When GaPd2Y (#62) is calculated with r2SCAN meta-GGA, the magnetic moment is 0.00 Bohr magnetons per atom. We ran GGA-PBE on AlAgSiS4 (#82) and found that its mean atomic volume is 22.6 Å³/atom. When lutetium oxybromide (LuOBr) (#129) is calculated with DD-r2SCANH with spin-orbit coupling, the smallest vertical gap relative to the band gap Eg, both from DD-r2SCANH is 0.00 eV. When LiBS2O8 (#5) is calculated with r2SCAN meta-GGA, the ρ is 2.50 g/cm^3, the energy above the convex hull of competing phases is 19 meV per atom and the cohesive energy is 4.79 eV/atom. We ran r2SCAN+U on CrRb3F6 (#225) and found that its magnetic moment is 0.30 Bohr magnetons per atom. When (N3S4)(NO3) (Fmm2) is calculated with r2SCAN+D4, the ρ is 2.08 g/cm^3 and the energy above the convex hull of competing phases is 655 meV per atom. When α-cristobalite gallium phosphate is calculated with HSE06 hybrid DFT, the computed energy band gap is 6.62 eV. When GaPO4 (P3121) is measured, the band gap is 7.1 eV. When rubidium lead trichloride (RbPbCl3) (#161) is calculated with r2SCAN+rVV10, the valence-band-edge weight projected onto lead s orbitals is 28 %.